When unstrained BaTiO3 (Amm2) is measured, the volume is 12.87 Å³/atom (diffraction). Within rigid-ion Morse (force field), orthorhombic BTO (+1.5% biaxial strain in the (010) plane) (remark: doubtful) is found to have a mean atomic volume of 13.1 A^3/atom. ordered Zr0.6Ti0.4N (I4/mmm) was studied in DFT (PBEsol), where its mean atomic volume equals 10.9 A^3/atom. PtNiSi2 (Pmn21) (-2% biaxial strain in the (001) plane) was studied in DFT (PBE), where its DOS near EF (about ±0.2 eV) equals 0.300 states/eV per atom, its strain energy per atom equals 9.906 meV/atom and its avg. in-plane stress (+ = tension) equals -5.771 GPa. Within HSE06@PBE, GaAl2Sb3 (Cm) is found to have a calculated band-gap energy of 1.27 eV. xanthoconite silver thioarsenite (-2% uniaxial strain along [001]) was studied in r2SCAN meta-GGA, where its maximum distance from Ag to its first-shell neighbors equals 2.585 Å and its mean transverse normal strain equals 0.742 %. BaSrZr2O6 (P4/mmm) was studied in r2SCAN meta-GGA (remark: doubtful), where its directionally averaged hole effective mass (harmonic mean) equals 1.282 mₑ. Within HSE06@PBE, sinoite (disilicon dinitride oxide) (-1% biaxial strain in the (001) plane) is found to have a calculated band-gap energy of 6.67 eV. Within PET-OMat-S (machine-learned potential), ZrGeSi (C2/c) is found to have a mean atomic volume of 17.6 A^3/atom. When BiFeO3 (perovskite) is measured, the saturation moment per atom is 0.01 μB (in a saturating field, 5 K, weak ferromagnetism of canted antiferromagnet, epitaxial film, SQUID magnetometry). BiFeO3 (P4mm) (at 2 GPa) was studied in HSE06 hybrid DFT, where its total magnetic moment per atom equals 0.00 μB per atom. Within DFT (PBEsol), ordered Hf0.5Zr0.5N (P4mm) (-2% biaxial strain in the (001) plane) is found to have an ε⊥ (normal to the (001) plane) of 0.698 %. ordered Mg0.5Zn0.5O (R-3m) was studied in DFT (PBEsol), where its static dielectric constant equals 16.2. Within DFT (PBE), Ba4HfZrTi2O12 (Amm2) (+2% biaxial strain in the (100) plane) is found to have a strain energy per atom of 8.315 meV/atom and an avg. in-plane stress (+ = tension) of 4.424 GPa.